First-principles data

Task: estimate the DFT (LDA) result for LiF2 (P-1).
Answer: calculated energy band gap 2.55 eV

Task: estimate the DFT-r2SCAN result for ZnGaAlO4 (R3m).
Answer: calculated energy band gap 2.52 eV

Task: estimate the DFT-HSE06 result for TaRu3In2 (P4/mmm).
Answer: calculated energy band gap 0.00 eV

Task: estimate the MN15-L result for TiP2S6 (R3).
Answer: calculated energy band gap 1.78 eV

Task: estimate the DFT (LDA) result for Y2Sc2GaN5 (Immm).
Answer: calculated energy band gap 0.40 eV

Task: estimate the DD-RSH-CAM result for perovskite ZnKF3 (Pm-3m).
Answer: calculated energy band gap 10.82 eV

Task: estimate the DFT-HSE06 result for Zn2Cd2STe2Se (Pm).
Answer: calculated energy band gap 1.03 eV

Q: What does M08-SO give for HfSiO4 (I4_1/amd)?
A: The calculated energy band gap is 10.41 eV.
Measurements on HfSiO4 (amorphous) find a band gap of 6.0 eV.

Task: estimate the ωB97X result for Sn2Si3Ge3 (Pm) (remark: doubtful).
Answer: calculated energy band gap 5.02 eV

Task: estimate the PBEsol+DMFT result for FeGa2AsS3 (Cm) (in the Ga2AlAsS3 lattice).
Answer: calculated energy band gap 0.00 eV

Q: What does sX-LDA give for AlLaPAs (R3m)?
A: The calculated energy band gap is 1.53 eV.

Task: estimate the M05 result for PbIn2Br2I2 (C2/m) (under biaxial strain of +1.6% in the (100) plane).
Answer: calculated energy band gap 2.91 eV

Q: What does BLYP give for Heusler InCu2Y (Fm-3m)?
A: The calculated energy band gap is 0.00 eV.

Q: What does optPBE-vdW give for PdGeS4 (P2/m)?
A: The calculated energy band gap is 0.36 eV.

Q: What does DFT-HSE06 give for MgPb3GeTe5 (R3m) (in the Pb3MgSnTe5 lattice)?
A: The calculated energy band gap is 1.13 eV.

Task: estimate the DFT-HSE06 result for Zn2CdMg2Se5 (Imm2).
Answer: calculated energy band gap 2.51 eV

Q: What does GFN1-xTB (tight binding) give for 3R-MoSSe (R3m) (under biaxial strain of +0.75% in the (0001) plane) (remark: doubtful: it relaxed to a cell whose proportions differ from the given one's by over 8%)?
A: The calculated energy band gap is 0.95 eV.
Measurements on MoSSe (Janus 1H monolayer, P3m1) find an optical gap of 1.75 eV (monolayer, 77 K, photoluminescence).

Q: What does revPBE0 give for HfZrCo2As2 (P-4m2)?
A: The calculated energy band gap is 2.52 eV.

Q: What does r²SCANh give for ZnMg4O5 (R-3m) (under biaxial strain of -0.8% in the (0001) plane)?
A: The calculated energy band gap is 5.22 eV.

Q: What does DFT (LDA) give for Ti2HgZnO6 (R3) (+1.2% [0001] uniaxial strain)?
A: The calculated energy band gap is 2.40 eV.

Task: estimate the DFT (LDA) result for Cu3PtRh2 (Pm).
Answer: calculated energy band gap 0.00 eV

Q: What does DFT (LDA) give for Cu5Be3S6Se2 (P3m1)?
A: The calculated energy band gap is 0.00 eV.

Q: What does GW (G0W0@r²SCAN) give for AlGa2As3 (C222_1)?
A: The calculated energy band gap is 1.95 eV.

Q: What does DFT-PBEsol give for cubic FeVSb?
A: The calculated energy band gap is 0.32 eV.

Task: estimate the DFT-HSE06 result for In4AlAs4Sb (R3m).
Answer: calculated energy band gap 0.49 eV

Task: estimate the HLE16 result for chalcopyrite SnMgP2 (+3.6% [110] uniaxial strain).
Answer: calculated energy band gap 1.63 eV

Q: What does HSEsol+SOC give for WP2 (Cmc2_1) (under biaxial strain of -1% in the (100) plane)?
A: The calculated energy band gap is 0.00 eV.
In the lab, unstrained WP2 (Cmc21) shows a band gap of 0 eV (a metal, no gap).

Task: estimate the DFT-HSE06 result for Ca2Sb2O7 (C2/m).
Answer: calculated energy band gap 4.32 eV
Measurements on Ca2Sb2O7 (Imma) find an optical gap of 4.5 eV (from a Tauc plot, at an unstated temperature, by diffuse reflectance, on a powder).

Task: estimate the HSE12s result for NiF3 (R-3c) (in the PdF3 lattice) (remark: doubtful: it relaxed to a cell whose proportions differ from the given one's by over 8%).
Answer: calculated energy band gap 0.00 eV

Task: estimate the DFT-HSE06 result for ZnHg2CdTe4 (P3m1).
Answer: calculated energy band gap 0.65 eV

Task: estimate the DFT-HSE06 result for Ir2B (P63/mmc).
Answer: calculated energy band gap 0.00 eV

Task: estimate the DFT-HSE06 result for B3P2Sb (P3m1).
Answer: calculated energy band gap 0.57 eV